When Zr8TaW in P-1, #2 is calculated with vdW-DF3-opt1, the density of electronic states g(E) within roughly 0.4 eV on either side of the Fermi level is 1.393 states/eV per atom.
When Cd2YAsO6 in R3, #146 is calculated with vdW-DF-cx, the CBM effective mass is 0.27 m₀.
When Sb3InSe2S2Te2 in Cm, #8 is calculated with r²SCAN+D3(BJ), the density is 5.795 g/cm³, the mean nearest-neighbour (NN) spacing is 2.763 Å, the a-axis lattice constant is 19.54 Å, the b-axis length is 4.035 Å, the c is 7.006 Å and the conventional unit-cell parameter β is 96.55 deg.
When GdVO4 in P4/nbm (-3% uniaxial strain along [110], other dimensions held) is calculated with PBEsol+U, the largest atomic spin magnetic moment is 6.846 μB.
When rhombohedral KNbO3 in R3m, #160 is calculated with PET-OMat-S (machine-learned potential), the cell volume per atom is 13.7 Å³/atom. When KNbO3 (P4mm) is measured, the volume is 12.98 Å³/atom (diffraction).
When Li2Ga in Cmcm, #63 (uniaxial strain ε = +2% along [010]) is calculated with r²SCAN+SOC, the cell volume per atom is 15.4 Å³/atom. When unstrained Li2Ga (Cmcm) is measured, the volume is 15.83 Å³/atom (diffraction).
When Mg5PdZn in P4/mmm, #123 is calculated with PET-OMat-S (machine-learned potential), the heat of formation is -0.23 eV/atom.
When B19 MoRh is calculated with DFT (r2SCAN), the density of electronic states g(E) within roughly 0.2 eV on either side of the Fermi level is 0.760 states/eV per atom and the Fermi velocity averaged over the Fermi surface is 5.221 10⁵ m/s.
When Ti6O in P-31m, #162 (uniaxial strain ε = +3.6% along [0001]) is calculated with DFT (r2SCAN) (remark: without LO-TO splitting), the highest Γ-point phonon frequency is 483 1/cm.
When Zr2LiS4 in P2/m, #10 (lattice parameters set to Zr2InS4 values) is calculated with DFT (PBEsol), the density of electronic states g(E) within roughly 0.2 eV on either side of the Fermi level is 0.335 states/eV per atom.
We ran DFT-LDA on CdHg3Se4 in R3m, #160 (pressure: 0.5 GPa) and found that its minimum optical phonon frequency ω_min at the Γ point (imaginary modes negative) is 19.21 1/cm.
When NbCu2Zn3 in P4/mmm, #123 is calculated with DFT (PBEsol), the heat of formation is -0.10 eV/atom.
We ran B3PW91 on FrCsBr2Cl2 in P-1, #2 and found that its calculated band-gap energy is 3.76 eV.
We ran hybrid DFT (HSE06) on Cu2SiO3 in Imm2, #44 (remark: doubtful: it includes the strain energy of another functional's geometry) and found that its heat of formation is -1.48 eV/atom.
We ran PBEsol+DMFT on Co2Ni3Ag in P4/mmm, #123 (+1.5% equibiaxial strain in (001)) and found that its calculated band-gap energy is 0.00 eV.
We ran DFT (r2SCAN) on CeFeGe3 in I4mm, #107 (pressure: 7.5 GPa) (remark: doubtful: the average over energy may be far from the value at the Fermi level itself, and can even change the other way) and found that its density of electronic states g(E) within roughly 0.2 eV on either side of the Fermi level is 0.731 states/eV per atom.